Simulation summary

According to hybrid DFT (HSE06), Fe2AgGa3 (P4/mmm) (remark: doubtful: it relaxed to a cell whose proportions differ from the given one's by over 8%) has a theoretical bandgap of 0.00 eV.
At the B3PW91 level, PbZn3Se3Te (Imm2, #44) shows a theoretical bandgap of 1.47 eV.
According to rSCAN, cementite-type Ni3C has a theoretical bandgap of 0.00 eV.
At the hybrid DFT (HSE06) level, Sn2ZrS4Te2 (P-3m1, #164) (uniaxial strain ∥ [11-20]: -0.75%) shows a theoretical bandgap of 0.00 eV.
At the DFT (r2SCAN) level, tetragonal YNbO4 (I41/a) (+2% biaxial strain in the (001) plane, other dimensions held) shows a theoretical bandgap of 4.29 eV. In the lab, unstrained YNbO4 (monoclinic fergusonite, C2/c) shows a band gap of 4.56 eV (powder, 300 K, diffuse reflectance).
According to hybrid DFT (HSE06), V2RhS4Se2 (P3m1, #156) has a theoretical bandgap of 0.00 eV.
According to hybrid DFT (HSE06), HfVSe3Te (Pm, #6) (constrained to the HfTaSe3Te lattice) has a theoretical bandgap of 0.00 eV.
According to DFT (r2SCAN), Zn2Ge2PAs3 (Fmm2, #42) has a theoretical bandgap of 0.00 eV.
According to evGW0@r2SCAN, Hf3ZrO8 (Amm2) has a theoretical bandgap of 6.43 eV.
According to HSEsol, ZnSe has a theoretical bandgap of 2.36 eV. Experimentally, ZnSe (F-43m) has a band gap of 2.67 eV (zincblende).
At the hybrid DFT (HSE06) level, La2NiSn (Pnma, #62) shows a theoretical bandgap of 0.00 eV.
According to MN12-SX, LaAuO2 (Pnnm, #58) has a theoretical bandgap of 3.45 eV.